Calculated properties

1. InGaAlN₃ in P3m1, neutral N self-interstitial, 36-atom cell, from the pure elements: PBE+D3(BJ) (remark: doubtful: it includes the strain energy of another functional's geometry) formation energy E_f 2.75 eV
2. YNbO4 in P2/c, neutral O vacancy (3-fold site), 24-atom cell: HSE06@PBE calculated largest energy gap near the Fermi level 3.643 eV, calculated occupied-unoccupied gap 1.687 eV; vs measured: undoped YNbO4 (C2/c): band gap = 4.4 eV (transmittance)
3. orthorhombic MgSiN₂ in Pna2₁, Sb atom occupying a Si lattice site, 1 in 8: PBEsol substitutional energy 6.26 eV
4. Al₄GeO₈ in C2/m, (001) surface, 22.7 Å film: rigid-ion Morse (force field) surface energy per unit area 2.42 J/m2
5. W₂SSe₃ in C2/m: HSE06@PBE calculated VBM–CBM gap 1.36 eV
6. SnSiGe₂ in C2/m: MACE-MPA-0 (machine-learned potential) formation energy 0.07 eV/atom
7. α-GeTe in R3m, (11-20) surface, 4.2 Å film: r²SCAN CBM depth below vacuum 4.10 eV; vs measured: GeTe (R3m): electron affinity = 4.2 eV (2e+20 carriers per cm³, from Al-Al2O3-GeTe junction, tunnelling)
8. α-cristobalite GeO2 in P41212, (001) surface, 7.3 Å film: SCAN (remark: doubtful: it includes the strain energy of another functional's geometry) surface energy per unit area 1.65 J/m2
9. GaAl2 in C2/m: PBE N(E) within ~0.2 eV of EF 0.390 states/eV per atom
10. PdSbTe in P2₁3: PBEsol N(E) within ~0.4 eV of EF 0.440 states/eV per atom
11. Cd₂Al₃GaS₈ in C2: r²SCAN electron band mass 0.27 mₑ
12. TaMoN₂ in P3m1: PET-OMAD-S (machine-learned potential) V/N 12.2 Å3/atom
13. Ge3Si in P3m1, (11-20) surface, 7.9 Å film, hydrogen-capped: HSE06 calculated VBM–CBM gap 2.10 eV
14. CuPt-ordered InAlP₂, (112̄0) surface, 4.0 Å film: r²SCAN+SOC (remark: doubtful: it includes the strain energy of another functional's geometry) surface energy per unit area 0.66 J/m2
15. cubic RhSi in P2₁3, neutral Rh vacancy, 32-atom cell, Si-rich: PBE (remark: doubtful) formation energy E_f 0.19 eV
16. PdNiGeSi in Pmn21, (100) surface, 3.4 Å film: PBEsol work function 4.74 eV
17. HfNi2Sb in P63/mmc, (10-10) surface, 7.3 Å film: PBE surface energy per unit area 1.85 J/m2
18. 4H-SnS2 in P63mc: SevenNet-0+D3(BJ) (machine-learned potential) V/N 22.7 Å3/atom
19. Mo₆C₅ in C2/m, (110) surface, 8.9 Å film: PBE N(E) within ~0.2 eV of EF 0.478 states/eV per atom
20. Ni2In-type MnNiGe, (112̄0) surface, 6.1 Å film: LDA net magnetic moment μ 1.19 μB/atom
21. TiTaCN in R3m, S substituting for N, 1 in 7: MACE-MPA-0 (machine-learned potential) substitutional energy 1.75 eV
22. 1T-HfSe2 in P-3m1, sheet, 2 layers: rev-vdW-DF2 calculated VBM–CBM gap 0.39 eV; vs measured: bulk HfSe2 (P-3m1): band gap = 1.13 eV
23. GeCrTe₃ in R3̄, neutral Cr vacancy, 30-atom cell, from the pure elements: PET-OMat-S (machine-learned potential) (remark: doubtful: it includes the strain energy of another functional's geometry) formation energy E_f 1.92 eV
24. WRh₃ in P6₃/mmc, (0001) surface, 10.8 Å film: PBE N(E) within ~0.2 eV of EF 1.105 states/eV per atom
25. Ge₂N₂O in Cmc2₁: LDA formation energy -0.90 eV/atom
26. CdZnSe₂ in R3m, Ga atom occupying a Cd lattice site, 1 in 7: PBE substitutional energy 0.74 eV
27. ScAlPb₄Nb₂O₁₂ in Amm2: PBEsol (remark: doubtful: it includes the strain energy of another functional's geometry) formation energy -2.32 eV/atom
28. WMoSe3Te in P3m1, neutral W vacancy (next to 6 Se), 36-atom cell, from the pure elements: PBE (remark: doubtful: it includes the strain energy of another functional's geometry) formation energy E_f 4.49 eV
29. In₂AlAs₂Sb in Imm2, (010) surface, 8.6 Å film: PBE CBM depth below vacuum 3.74 eV
30. Zn₅SSe₄ in I4̄m2: PBEsol lattice parameter a 3.950 Å, unit-cell parameter c 27.87 Å, crystallographic density Dx 5.153 g cm⁻³, nearest-neighbor distance averaged over all atoms 2.409 Å, minimum distance between any two atoms 2.350 Å
31. LiBaBi in P6̄m2: PBE (remark: doubtful: it includes the strain energy of another functional's geometry) formation energy -0.79 eV/atom
32. Al₃As₂Bi in I4̄m2, (100) surface, 4.2 Å film: LAK VBM depth below vacuum 4.72 eV